{"formula": "Mn3Ca2O8", "sg": "C2/m", "measured": "ordered moment 2 μB (for Mn, 4 K, neutron powder diffraction)", "xc": "revPBE", "largest spin moment on one atom [μB]": 2.450}
{"formula": "rhombohedral bismuth iron oxide", "measured": "ordered moment 3.7 μB (perovskite, for Fe, neutron diffraction)", "xc": "revPBE", "largest spin moment on one atom [μB]": 3.762}
{"formula": "In4Ni4Eu3", "sg": "I-43m", "xc": "PBEsol", "largest spin moment on one atom [μB]": 6.563}
{"formula": "CdH2O2", "case": "N_O in a sheet, 1 in every 14 substituted", "xc": "r2SCAN", "largest spin moment on one atom [μB]": 0.504}